First-principles data

Gd2S3-type yttrium oxide (space group Pnma), -1% axial strain in the [010] direction by r²SCAN => volume 12.7 Å³ per atom [measured: unstrained Y2O3 (Ia-3): volume 14.87 Å³/atom (diffraction)]
Ti8Fe3Ag (space group P4/mmm) by GGA-PBEsol => volume 14.4 Å³ per atom